First-principles data

Q: What does r2SCAN+rVV10 give for Ta3PoI7 (P3m1)?
A: The magnetic moment per atom is 0.00 μB/atom.

Task: estimate the HSE result for SrBe4CdAs4 (P-3m1).
Answer: magnetic moment per atom 0.00 μB/atom

Task: estimate the HSE result for Li2SiF6 (P21212).
Answer: magnetic moment per atom 0.00 μB/atom

Task: estimate the r²SCAN result for NaPdTl (Fmmm).
Answer: magnetic moment per atom 0.00 μB/atom

Task: estimate the r²SCAN result for HfRu3B (P4/mbm).
Answer: magnetic moment per atom 0.00 μB/atom

Q: What does r²SCAN give for TiH (R-3m) (remark: the magnetic order is undecided)?
A: The magnetic moment per atom is 0.14 μB/atom.

Task: estimate the r²SCAN result for Sc3Co2Si3 (Cmcm) (remark: the magnetic order is undecided).
Answer: magnetic moment per atom 0.00 μB/atom

Q: What does r2SCAN+U give for Cr2O3F (P2_1)?
A: The magnetic moment per atom is 0.83 μB/atom.

Q: What does r²SCAN give for K2COS2·2H2O (C2)?
A: The magnetic moment per atom is 0.00 μB/atom.

Task: estimate the GGA-PBEsol result for Zr5TiO2 (Pmm2).
Answer: magnetic moment per atom 0.00 μB/atom

Task: estimate the r²SCAN result for SrLaNi2As2 (P63/mmc).
Answer: magnetic moment per atom 0.00 μB/atom

Q: What does r2SCAN+rVV10 give for KFeO2 (potassium ferrite) (I-42d)?
A: The magnetic moment per atom is 0.00 μB/atom.

Q: What does r²SCAN give for FeCo3H (Pm-3m)?
A: The magnetic moment per atom is 1.53 μB/atom.

Task: estimate the r²SCAN result for Sr2ZrO4 (Cmce).
Answer: magnetic moment per atom 0.00 μB/atom

Q: What does r²SCAN give for La2Ac3Sb3As (P6_3/mcm)?
A: The magnetic moment per atom is 0.30 μB/atom.

Task: estimate the GGA-PBE result for ScFe2Co2B4 (P4_2mc).
Answer: magnetic moment per atom 0.08 μB/atom

Task: estimate the r2SCAN+rVV10 result for KMgSb (P4/nmm).
Answer: magnetic moment per atom 0.00 μB/atom

Task: estimate the r2SCAN+rVV10 result for Li3CoS4 (P-43m).
Answer: magnetic moment per atom 0.00 μB/atom

Task: estimate the HSE result for KTmS2 (R-3m) (remark: 4f moments left out).
Answer: magnetic moment per atom 0.00 μB/atom

Task: estimate the r²SCAN result for EuSi3 (I-4m2).
Answer: magnetic moment per atom 0.00 μB/atom

Task: estimate the GGA-PBE result for Y2RhAs (Cmcm).
Answer: magnetic moment per atom 0.00 μB/atom

Q: What does r²SCAN give for Na5GaS4 (P-42_1c)?
A: The magnetic moment per atom is 0.00 μB/atom.

Task: estimate the r2SCAN+rVV10 result for FeCl3 (C2/c).
Answer: magnetic moment per atom 0.00 μB/atom

Q: What does r²SCAN give for SiNH (Iba2)?
A: The magnetic moment per atom is 0.00 μB/atom.

Task: estimate the r²SCAN result for CaPt2Zn3 (Cmcm).
Answer: magnetic moment per atom 0.00 μB/atom

Q: What does r2SCAN+rVV10 give for CoCrO3 (R3c)?
A: The magnetic moment per atom is 0.60 μB/atom.

Q: What does HSE give for KNaPtH4 (Pmmm)?
A: The magnetic moment per atom is 0.00 μB/atom.

Q: What does GGA-PBE give for GdB12 (gadolinium dodecaboride) (Fm-3m)?
A: The magnetic moment per atom is 0.00 μB/atom.

Q: What does r²SCAN give for AgBiO2 (P21/m)?
A: The magnetic moment per atom is 0.00 μB/atom.

Task: estimate the r²SCAN result for Heusler Co2FeSn.
Answer: magnetic moment per atom 1.50 μB/atom
Experiment gives Co2FeSn (Fm-3m) a saturation moment per atom of 1.295 μB (film, 5 K, magnetometry).

Task: estimate the r²SCAN result for Co(OH)2 (cobalt hydroxide) (C2/m).
Answer: magnetic moment per atom 0.00 μB/atom

Task: estimate the r²SCAN result for Mg3Mn2FeGe3 (Pmmn).
Answer: magnetic moment per atom 0.30 μB/atom